In3Sb2As in I4/mmm, no. 139, uniaxial strain ε = +0.8% along [110] by PBEsol → DOS near E_F (about ±0.2 eV) 0.551 states/eV per atom, total energy per atom referenced to zero strain 0.347 meV/atom, σ_uniaxial (tensile > 0) 0.868 GPa
PbCd2SnSe4 in Pmm2, no. 25 by r2SCAN → energy relative to the Pmmm ordering -23.90 meV/atom
K6AsBi in P-6m2, no. 187 by PBEsol (remark: without LO-TO splitting) → ω_max(Γ) 138 1/cm
TiMnIrNi in P4_2/mmc, no. 131 by PBEsol (remark: doubtful: it relaxed to a cell whose proportions differ from the given one's by over 8%) → volume 12.7 Å³ per atom
Mg2RuFeO6 in R3, no. 146, R3 site ordering, fraction of unlike pairs = 23% by r2SCAN (remark: doubtful) → max. atomic spin moment m_s 4.074 Bohr magnetons
MgIrLi2 in I4/mmm, no. 139 by r2SCAN → elastic stiffness c11 75.94 GPa, elastic stiffness c12 104.1 GPa, elastic stiffness c13 51.60 GPa, elastic stiffness c33 62.96 GPa, elastic stiffness c44 36.57 GPa
Ag2ZnSnS3Te in Cm, no. 8 by MACE-MPA-0 (machine-learned potential) → E_form -0.33 eV per atom
TiAgGa in P6_3/mmc, no. 194 by r2SCAN → calculated band gap 0.00 eV
HfTiN in P4/nmm, no. 129, using the HfCrN cell parameters by HSE06 → DOS near E_F (about ±0.2 eV) 0.456 states/eV per atom, elastic stiffness c11 493.0 GPa, elastic stiffness c12 349.3 GPa, elastic stiffness c13 248.5 GPa, elastic stiffness c44 171.2 GPa
tetragonal SrZrO3 by PBEsol (remark: without LO-TO splitting) → ω_max(Γ) 798 1/cm
Fe5Si in C2/m, no. 12, NM calculation by r2SCAN+SOC → DOS near E_F (about ±0.2 eV) 1.500 states/eV per atom, E − E_FM (reference started ferromagnetic) 713.9 meV per Fe atom
ZrIrGa5 in P4/mmm, +2% biaxial strain in the (001) plane by v2-sregTM → DOS near E_F (about ±0.2 eV) 0.413 states/eV per atom
Ga2TeSe in P-6m2, no. 187 by GW (G0W0@r2SCAN) → calculated minimum direct band gap 1.349 eV [measured: GaTe0.5Se0.5 (alloy, monoclinic, C2/m): band gap = 1.8 eV (nanostructure, photoluminescence)]
ZnTiN2 in I-42d, no. 122 by HSE06 → m_e* 0.66 mₑ
Pt3Ni4 in C2/m by PBEsol → magnetic moment per atom 0.53 μB/atom
Ba2Al2O5 in P4/mmm, at 20 GPa by PBEsol (remark: doubtful) → hole effective mass (harmonic mean over directions) 0.903 mₑ
Mn6NiAs2 in P-62m, no. 189 by HISS → DOS near E_F (about ±0.2 eV) 0.139 states/eV per atom, spin polarization around the Fermi energy 36.90 %, max. atomic spin moment m_s 4.570 Bohr magnetons
Pb3Mg3S2Se4 in Cm, no. 8 by rMS-RPBEl → calculated minimum direct band gap 1.510 eV
CuGaTi2O6 in R3, no. 146 by PBEsol (remark: doubtful) → hole effective mass (harmonic mean over directions) 4.082 mₑ
CoPd2 in C2/m, no. 12, in the ferromagnetic phase by AM05 → magnetic moment per atom 0.87 μB/atom
AgCuHgGeTe4 in Ama2, no. 40 by PBEsol → E_form -0.01 eV per atom
HfCr2TiN2 in Pm, no. 6 by r2SCAN → DOS near E_F (about ±0.2 eV) 0.323 states/eV per atom, spin polarization around the Fermi energy -28.58 %, max. atomic spin moment m_s 1.602 Bohr magnetons
C6FI2N3O6 in C2, on the lattice of C6HI2N3O6 by HISS+SOC → calculated band gap 2.86 eV
InAlO3 in R3c, no. 161 by r2SCAN → static dielectric constant 12.9